First-principles data

Rb2Zn2OSe2 in C2/m, +2% uniaxial strain along [100], other dimensions held by PET-OMat-S+D3(BJ) (machine-learned potential) → total energy per atom referenced to zero strain 2.533 meV per atom, uniaxial stress σ (positive in tension) 1.669 GPa
orthorhombic intermetallic LaYPt₂ in Amm2, +1.6% biaxial strain in the (001) plane, other dimensions held by r2SCAN meta-GGA → min. optical phonon freq. at Γ (imag. as negative) 61.51 1/cm
trigonal W₃Ti₂C₂N₃ in P3m1 by DFT (PBEsol) → v_t (polycrystal) 4.277 km s⁻¹, elastic Debye temperature θ_D 654.9 K
tetragonal Y₄NS₃ in I4/mmm by PET-MAD-S 1.6 (machine-learned potential) → Hill shear modulus 55.91 GPa, polycrystalline Young's modulus (Hill) 140.5 GPa, elastic constant C11 233.4 GPa, elastic constant C12 23.55 GPa, elastic constant C13 34.57 GPa, elastic constant C33 212.7 GPa
baddeleyite-type NbNO, +1.5% biaxial strain in the (010) plane, other dimensions held by PET-OMat-S+D3(BJ) (machine-learned potential) → total energy per atom referenced to zero strain 7.889 meV per atom, average in-plane stress (tensile positive) 7.459 GPa
hexagonal W₃Nb₂C₂N₃ in P6̄m2 by MACE-MPA-0 (machine-learned potential) → ΔE_f -0.33 eV per atom
orthorhombic Zn₃HgSeTe₃ in Amm2 by r2SCAN+D4+SOC → cell volume per atom 28.3 Å^3/atom
B19 VPt in Pmma, +3% uniaxial strain along [001] by r2SCAN meta-GGA → lattice constant a 4.328 Å, lattice parameter b 2.671 Å, c 4.921 Å, density 14.36 g/cm^3, nearest-neighbor distance averaged over all atoms 2.652 Å, shortest bond length from Pt to its first coordination sphere 2.652 Å; vs measured: VPt (Pmma): a = 4.42 Å (on the paper's own axes)
cubic CuNbF₆ (copper niobium fluoride) in Fm3̄m by DFT (PBEsol) (remark: doubtful) → average ε_∞ 4.566, directionally averaged long-wavelength refractive index 2.137
tetragonal DyCoSi₃ (dysprosium cobalt silicide) in I4mm by DFT (PBEsol) → density 6.710 g/cm^3, nearest-neighbor distance averaged over all atoms 2.343 Å, lattice constant a 3.988 Å, c 9.513 Å, average distance from the Co site to its 5 nearest neighbors 2.211 Å
tetragonal Al₂CuPS₂ in I4̄m2 by WC → min. optical phonon freq. at Γ (imag. as negative) 82.17 1/cm
Hg2Zn2SSe3 in R3m by r2SCAN meta-GGA (remark: doubtful: the gap is so narrow that the bands may be crossed or inverted) → computed energy gap 0.09 eV
CaCu2GaGe in I4mm by SG4 → near-Fermi-level density of states (DOS, window half-width ≈ 0.2 eV) 0.411 states/eV per atom
orthorhombic intermetallic RhPt₂Zn in Cmmm, -4.5% biaxial strain in the (001) plane by HSE06 hybrid DFT → cell volume per atom 13.7 Å^3/atom
CaLu2SbN in P4/mmm by SG4 → cell volume per atom 20.5 Å^3/atom
monoclinic intermetallic Mn₂Fe₃ in C2/m by DFT (PBEsol) → cell volume per atom 10.7 Å^3/atom